Simulation summary

Formula	Symmetry	Functional	Remark	ΔE_f [eV atom⁻¹]	lab value
tetragonal LaO6Pb2Ta	P4/mmm	SevenNet-0 (machine-learned potential)	-	-2.0	-
HfPbSi4N8	Pm	r²SCAN+rVV10	doubtful: it includes the strain energy of another functional's geometry	-0.8	-
CsLuS2O8	C2/m	DFT (r2SCAN)	doubtful: it includes the strain energy of another functional's geometry	-2.3	-
rhombohedral HfSe4Sn	R-3m	DFT (LDA)	doubtful: it includes the strain energy of another functional's geometry	-0.6	-
monoclinic NbSe10Ta3	Pm	MACE-MPA-0 (machine-learned potential)	-	-0.4	-
monoclinic NbSi6VW	P2	DFT-PBE	-	-0.4	-
hexagonal GeHfRh	P-62m	DFT-PBEsol	-	-0.9	-
trigonal PtS2Se2Sn	P3m1	PBE+D3(BJ)	-	-0.4	-
tetragonal Ba2Cu2LaO8V	P4/mmm	DFT (r2SCAN)	-	-2.5	-
hexagonal AlB3N4	P-6m2	PET-OMat-S (machine-learned potential)	doubtful: it includes the strain energy of another functional's geometry	-0.6	-
cubic PtSi (platinum silicide)	Fm-3m	DFT-PBE	doubtful: it includes the strain energy of another functional's geometry	-0.3	PtSi (Pnma): formation enthalpy -120 kJ/mol (298.15 K)
monoclinic O10RbV4	C2/m	PBE+U	-	-2.4	-
tetragonal Ag2O4PdSn	I-4m2	DFT-PBEsol	-	-0.5	-
monoclinic N5Sc4Y	C2/m	DFT-PBE	doubtful: it includes the strain energy of another functional's geometry	-2.1	-
cubic CrGeKO4	P213	PBE+U	-	-2.0	-
cubic AgIn2	Fm-3m	AM05	-	0.0	-